| Formula | Space group | System | Theory | Remark | Result | experimental value |
|---|---|---|---|---|---|---|
| ordered Cd0.5Mg0.5Te | P3m1 | +1.6% equibiaxial strain in (0001) | PBEsol | doubtful | static dielectric constant 9.7 | - |
| Fe2PtPd | P4/mmm | -3% biaxial strain in the (100) plane, other dimensions held | optB86b-vdW | - | density of states within about 0.2 eV of the Fermi level 0.622 states/eV per atom; mean Fermi velocity 4.199 10⁵ m/s; spin polarisation near the Fermi level -39.71 %; largest spin moment on one atom 2.792 μB; energy relative to the unstrained cell 38.80 meV/atom; mean in-plane stress, positive in tension -16.39 GPa | - |
| PbHgSSe | R3m | at 1 GPa | HSE06@PBE | - | theoretical smallest direct gap 1.217 eV | - |
| B2 CoFe | Pm-3m | - | r2SCAN+rVV10 | - | volume 11.3 Å³ per atom | volume 11.66 Å³/atom (diffraction) |